TiZrC [No. 160] | DFT-LDA | E_form: -0.69 eV per atom
AlRuTa2 [No. 139] | DFT (PBEsol) | E_form: -0.18 eV per atom
Al5RuTi2 [No. 123] | DFT (PBE) (remark: doubtful: it includes the strain energy of another functional's geometry) | E_form: -0.35 eV per atom
AgCuPt2 [No. 123] | MACE-MPA-0 (machine-learned potential) | E_form: 0.00 eV per atom
Al2InP2As [No. 156] | DFT (PBEsol) | E_form: -0.38 eV per atom
CrB-type CaSi | DFT (PBE) | E_form: -0.55 eV per atom [measured: formation enthalpy = -99.2 kJ/mol (give or take 0.023, at 298 K, from vapour pressures by Knudsen effusion)]
YScGaN3 [P3m1] | LAK | E_form: -1.29 eV per atom
Pb3CdSe4 [R-3m] | DFT (PBE) (remark: doubtful: it includes the strain energy of another functional's geometry) | E_form: -0.53 eV per atom
Pb2MoWO8 [I-4] | vdW-DF2 | E_form: -2.26 eV per atom
ZnMgSe2 [No. 156] | MS2 (remark: doubtful: it includes the strain energy of another functional's geometry) | E_form: -0.99 eV per atom
InSnAu2 [No. 156] | DFT (PBEsol) | E_form: -0.03 eV per atom
ZrMo2CN2 [No. 156] | r2SCAN meta-GGA | E_form: -0.59 eV per atom